Computed values

## N3Sr3Ta [Cmcm]
r2SCAN results
energy of formation: -1.14 eV per atom

## NbRhNi [Amm2]
MACE-MPA-0 (machine-learned potential) results
bulk modulus: 207 GPa

## GaS2 [P-1], Al-for-Ga substitution, 1 out of 12
r2SCAN+D3(BJ) results
lattice constant a: 3.677 Å
lattice constant b: 5.037 Å
lattice constant c: 7.474 Å
mean distance from the doped site to its 4 nearest neighbours: 2.279 Å
change in volume per atom: 0.028 %

## C2Nb2V (0 0 1) surface [C2/m], d_slab = 11.0 Å
r2SCAN results
density of states within about 0.2 eV of the Fermi level: 0.594 states/eV per atom

## Nb2Se, two-dimensional structure
HSE06 results
calculated gap between filled and empty levels: 0.000 eV

## Bi3Ge2SbSe8 [Pm]
r2SCAN+rVV10 results
density: 6.693 g/cm³
mean distance to the nearest neighbour: 2.782 Å
lattice constant a: 7.014 Å
lattice constant b: 4.050 Å
lattice constant c: 13.53 Å
β of the conventional cell: 100.0 °

## rubidium hafnium chloride (Rb2HfCl6) [R-3], (10-11)-oriented surface, d_slab = 11.6 Å
PBEsol results
calculated band gap: 4.20 eV

## Tl2Cu2GeTe4 [Fmm2], (110) surface, 16.5 Å film
HISS results
ionization potential: 5.69 eV

## I6K2Mn [Fm-3m]
PET-OMat-S (machine-learned potential) results
energy of formation: -0.94 eV per atom

## Cu2Hf3Rh, slab model of the (110) surface, film thickness ~9 Å, {110}-oriented with respect to the parent cubic axes, Ag in place of the outermost Cu
HSE03 results
calculated band gap: 0.00 eV

## CuKS3Th [Cmcm]
HSE06 results
calculated widest gap near the Fermi level: 2.948 eV
calculated gap between filled and empty levels: 2.948 eV
observed: band gap = 2.95 eV (optical measurement)

## AuCo2Sn4 [R-3m]
r2SCAN results
volume: 19.3 Å³ per atom

## silver aluminate (AgAlO2) [Pna21], (1 0 0)-oriented surface, d_slab = 10.7 Å
MACE-MPA-0 (machine-learned potential) results
surface energy: 0.98 J/m²

## SrHfIr2Al [I-4m2], Ta substituting for Hf, 1 in 5
HSE06 results
density of states within about 0.4 eV of the Fermi level: 0.427 states/eV per atom

## Ag3CuGe4P4S4 [R3m]
PET-MAD-S 1.6 (machine-learned potential) results
elastic constant C44: 28.92 GPa
highest zone-centre vibration of the computed cell: 430.9 cm⁻¹
energy of mixing from CuGePS and AgGePS in the R3m structure: 15.85 meV/atom
Poisson's ratio (Hill average): 0.310
longitudinal speed of sound in a polycrystal: 4.826 km/s
transverse speed of sound in a polycrystal: 2.530 km/s

## AgMgSc4, slab model of the (101) surface, roughly 13 Å in thickness, outermost Sc sites occupied by Y
EV93 results
density of states within about 0.2 eV of the Fermi level: 1.551 states/eV per atom